{"formula": "SbI2", "sg": "C2/m", "xc": "r2SCAN+D3(BJ)", "average volume per atom [Å³ per atom]": 40}
{"formula": "Si3GeC4", "sg": "Amm2", "case": "at 12 GPa", "xc": "r²SCAN", "average volume per atom [Å³ per atom]": 11}
{"formula": "IrNbPb2O6", "sg": "Fm-3m", "xc": "BLYP", "average volume per atom [Å³ per atom]": 14}
{"formula": "Cu2Sr3O5", "sg": "Immm", "xc": "r²SCAN", "average volume per atom [Å³ per atom]": 14}
{"formula": "CuRb2Po2", "sg": "Ibam", "case": "+1% biaxial strain in the (001) plane", "xc": "PET-MAD-S 1.6 (machine-learned potential)", "average volume per atom [Å³ per atom]": 40}
{"formula": "AgNiCo3Nb", "sg": "R3m", "xc": "PET-OMat-S (machine-learned potential)", "average volume per atom [Å³ per atom]": 13}
{"formula": "rock-salt InSe", "sg": "Fm-3m", "xc": "GGA-PBEsol", "average volume per atom [Å³ per atom]": 24}
{"formula": "C6H5NO3", "sg": "P21/m", "case": "at 4 GPa", "xc": "HSE06+D3", "average volume per atom [Å³ per atom]": 8, "expt.": "C6H5NO3 (P21/m) at ambient pressure: volume 9.91 Å³/atom (125 K, diffraction)"}
{"formula": "PbGe7SeTe7", "sg": "Cm", "xc": "r²SCAN", "average volume per atom [Å³ per atom]": 29}
{"formula": "Al2Fe7", "sg": "P-3m1", "case": "at 5 GPa", "xc": "PET-OMat-S (machine-learned potential)", "average volume per atom [Å³ per atom]": 11}
{"formula": "In2PSb", "sg": "P3m1", "xc": "r2SCAN+SOC", "average volume per atom [Å³ per atom]": 30}
{"formula": "MnCN2", "sg": "P63/mmc", "xc": "r²SCAN", "remark": "not the ground state", "average volume per atom [Å³ per atom]": 12}
{"formula": "AlGa3As3Sb", "sg": "R3m", "case": "+1.2% biaxial strain in the (0001) plane", "xc": "r²SCAN", "average volume per atom [Å³ per atom]": 25}
{"formula": "GaCdAg6", "sg": "P4/mmm", "xc": "PET-OMat-S (machine-learned potential)", "average volume per atom [Å³ per atom]": 18}
{"formula": "Ruddlesden-Popper TiSr2O4", "xc": "r²SCAN", "average volume per atom [Å³ per atom]": 14, "expt.": "volume 13.58 Å³/atom (diffraction)"}
{"formula": "Nb4Ba2LiNaO12", "sg": "I4/mmm", "case": "at 3 GPa", "xc": "r²SCAN", "average volume per atom [Å³ per atom]": 13}
{"formula": "NiPd2CoFe4", "sg": "I4/mmm", "xc": "GGA-PBEsol", "average volume per atom [Å³ per atom]": 12}
{"formula": "Ag", "sg": "Fm-3m", "case": "-1.5% biaxial strain in the (111) plane", "xc": "r²SCAN", "remark": "doubtful: the k-mesh, or the interpolation on it, may be too coarse", "average volume per atom [Å³ per atom]": 17, "expt.": "unstrained Ag (Fm-3m): volume 16.87 Å³/atom (diffraction)"}
{"formula": "MAX-phase GaTi2C", "case": "-1.5% biaxial strain in the (11-20) plane", "xc": "SevenNet-0 (machine-learned potential)", "average volume per atom [Å³ per atom]": 14}
{"formula": "Ge9C7", "sg": "P3m1", "xc": "rev-vdW-DF2", "average volume per atom [Å³ per atom]": 14}
{"formula": "Ti4Ge2SnPb", "sg": "P2/m", "xc": "GGA-PBEsol", "average volume per atom [Å³ per atom]": 19}
{"formula": "Nb5Ir4Pd", "sg": "P4/mmm", "case": "-2% uniaxial strain along [001]", "xc": "GGA-PBEsol", "average volume per atom [Å³ per atom]": 15}
{"formula": "Ge7S6Te", "sg": "R-3m", "xc": "r²SCAN", "average volume per atom [Å³ per atom]": 21}
{"formula": "Rh4VMn3", "sg": "Im-3m", "xc": "GGA-PBEsol", "average volume per atom [Å³ per atom]": 13}
{"formula": "ZnCo2Gd3", "sg": "P4/mmm", "xc": "GGA-PBEsol", "remark": "doubtful", "average volume per atom [Å³ per atom]": 19}
{"formula": "Ga3Co4V", "sg": "Cmcm", "xc": "PET-OMat-S (machine-learned potential)", "average volume per atom [Å³ per atom]": 12}
{"formula": "Ni4Cu3Zn", "sg": "I4/mmm", "case": "-0.8% biaxial strain in the (100) plane", "xc": "MACE-MPA-0 (machine-learned potential)", "average volume per atom [Å³ per atom]": 11}
{"formula": "Co3NiNb2", "sg": "R-3m", "xc": "r²SCAN", "average volume per atom [Å³ per atom]": 12}
{"formula": "Mn2HfPb3O9", "sg": "P-3m1", "xc": "HSE", "average volume per atom [Å³ per atom]": 12}
{"formula": "GaAlO3", "sg": "P2/m", "xc": "SevenNet-0+D3(BJ) (machine-learned potential)", "average volume per atom [Å³ per atom]": 13}
{"formula": "GaIn4P4As", "sg": "R3m", "xc": "SOGGA11", "average volume per atom [Å³ per atom]": 26}
{"formula": "Ga2Cd3Sr", "sg": "P6/mmm", "xc": "rMS-RPBEl", "average volume per atom [Å³ per atom]": 24}